formula	space group	system	experiment	method	result
ordered Ta0.5Nb0.5P	#8	-	-	DFT-r2SCAN	a-axis length 11.90 Å; b-axis length 3.326 Å; unit-cell edge length c 10.01 Å; ρ 8.800 g cm⁻³; average nearest-neighbor distance ⟨d_NN⟩ 2.531 Å; lattice parameter β (conventional cell) 106.2 °
PrTiO3	R-3c	-	-	DFT-PBE	a-axis length 5.583 Å; unit-cell edge length c 13.56 Å; ρ 6.442 g cm⁻³; average nearest-neighbor distance ⟨d_NN⟩ 2.090 Å; mean Ti–neighbor distance (6 nearest neighbors) 1.993 Å
W2Mo2S5Se3	-	atomically thin sheet	-	DFT-r2SCAN	a-axis length 3.234 Å; b-axis length 11.20 Å; separation of the outermost nuclei along the surface normal 3.307 Å
In4NAs2Sb	#25	-	-	DFT-r2SCAN	a-axis length 4.205 Å; b-axis length 4.225 Å; unit-cell edge length c 11.76 Å
tungsten trioxide	#221	-	a = 3.772 Å (powder); WO3 (P21/c): density = 7.16 g/cm³ (crystalline, approximate)	DFT-PBEsol	a-axis length 3.799 Å; ρ 7.019 g cm⁻³; average nearest-neighbor distance ⟨d_NN⟩ 1.900 Å; mean W–neighbor distance (6 nearest neighbors) 1.900 Å
W2CrN3	P1	-	-	DFT-PBE	a-axis length 2.868 Å; b-axis length 3.978 Å; unit-cell edge length c 5.656 Å; ρ 12.99 g cm⁻³; average nearest-neighbor distance ⟨d_NN⟩ 2.112 Å; mean Cr–neighbor distance (6 nearest neighbors) 2.180 Å
In5P4As	R3m	S substituting for P (site 1 of 4), 25% S	-	DFT-PBEsol	a-axis length 4.248 Å; unit-cell edge length c 51.32 Å; avg. dopant–NN distance (4 neighbors) 2.610 Å; ΔV_atom/V_atom 3.032 %
α-PbF2	Pnma	-	a = 6.44, b = 3.899, c = 7.651 Å (diffraction, on the paper's own axes), density = 8.24 g/cm³ (α, orthorhombic)	DFT-PBEsol	a-axis length 6.398 Å; b-axis length 3.861 Å; unit-cell edge length c 7.651 Å; ρ 8.617 g cm⁻³; average nearest-neighbor distance ⟨d_NN⟩ 2.438 Å; separation of the closest pair of atoms 2.429 Å
Nb4AlC3	#194	silicon-on-aluminum substitution, Si doping level: 16.7%	-	DFT-PBE	a-axis length 3.150 Å; unit-cell edge length c 24.10 Å; avg. dopant–NN distance (12 neighbors) 2.989 Å; ΔV_atom/V_atom -0.512 %
CaCuO2	P4/mmm	Sr substituting for Ca, 1 in 8	-	DFT-PBE	a-axis length 3.891 Å; unit-cell edge length c 3.248 Å; avg. dopant–NN distance (8 neighbors) 2.601 Å; ΔV_atom/V_atom 1.611 %
CeCu2Ge2	#139	-	a = 4.143, c = 10.156 Å (1.5 K, neutron powder diffraction)	DFT-PBE	a-axis length 4.164 Å; unit-cell edge length c 10.21 Å; ρ 7.734 g cm⁻³; average nearest-neighbor distance ⟨d_NN⟩ 2.604 Å; separation of the closest pair of atoms 2.455 Å
Na5ReO6	#12	-	a = 5.688, c = 5.607 Å (on the paper's own axes)	DFT-PBEsol	a-axis length 5.676 Å; b-axis length 9.728 Å; unit-cell edge length c 5.598 Å
VCo2Sn	Fm-3m	-	a = 5.98 Å	DFT-PBE	a-axis length 6.016 Å
TaSiC2	#186	-	-	DFT-PBEsol	a-axis length 3.191 Å; unit-cell edge length c 11.05 Å; ρ 7.944 g cm⁻³; average nearest-neighbor distance ⟨d_NN⟩ 1.957 Å; separation of the closest pair of atoms 1.925 Å
ordered Ge0.125Si0.875	#1	cobalt-on-silicon substitution (site 3 of 7), 1 in every 28 substituted	-	DFT-PBEsol	a-axis length 3.880 Å; b-axis length 6.630 Å; unit-cell edge length c 6.650 Å; avg. dopant–NN distance (4 neighbors) 2.197 Å; ΔV_atom/V_atom -1.517 %
Pt2AgZn	#123	aluminum-on-silver substitution, 1 in every 8 substituted	-	DFT-PBE	a-axis length 2.875 Å; unit-cell edge length c 7.479 Å; avg. dopant–NN distance (12 neighbors) 2.837 Å; ΔV_atom/V_atom -0.843 %
Cd2In2O5	#164	-	-	PBE+D3(BJ)	a-axis length 3.342 Å; unit-cell edge length c 12.47 Å; ρ 7.357 g cm⁻³; average nearest-neighbor distance ⟨d_NN⟩ 2.242 Å; avg. interlayer spacing 12.47 Å
WTeMo2O12	#75	-	-	DFT-PBEsol	a-axis length 5.241 Å; unit-cell edge length c 7.698 Å; ρ 5.461 g cm⁻³; average nearest-neighbor distance ⟨d_NN⟩ 1.852 Å; mean Mo–neighbor distance (6 nearest neighbors) 1.903 Å
4H-germanium	-	substitutional gallium impurity (site 2 of 2), -3% equibiaxial strain parallel to (0001), Ga doping level 12.5%	-	DFT-PBE	a-axis length 3.951 Å; unit-cell edge length c 13.65 Å; avg. dopant–NN distance (4 neighbors) 2.484 Å; ΔV_atom/V_atom 1.209 %
SnBi	#44	biaxially strained by +2.4% in the (100) plane	-	DFT-PBEsol	a-axis length 5.843 Å; b-axis length 6.233 Å; unit-cell edge length c 3.314 Å
BST50	#6	-	-	DFT-PBEsol	a-axis length 3.928 Å; b-axis length 7.851 Å; unit-cell edge length c 3.978 Å
CuOsO3	R-3c	Ag substituting for Cu, 1 in 8	-	DFT-PBE	a-axis length 5.197 Å; unit-cell edge length c 13.69 Å; avg. dopant–NN distance (3 neighbors) 2.169 Å; ΔV_atom/V_atom 1.144 %
Ca4AsSbO	#107	-	-	DFT-PBEsol	a-axis length 4.556 Å; unit-cell edge length c 15.97 Å; ρ 3.738 g cm⁻³; average nearest-neighbor distance ⟨d_NN⟩ 2.600 Å; separation of the closest pair of atoms 2.286 Å
PtNiSi	#156	-	-	DFT-PBE	a-axis length 3.895 Å; unit-cell edge length c 6.280 Å; ρ 11.34 g cm⁻³; average nearest-neighbor distance ⟨d_NN⟩ 2.341 Å; separation of the closest pair of atoms 2.250 Å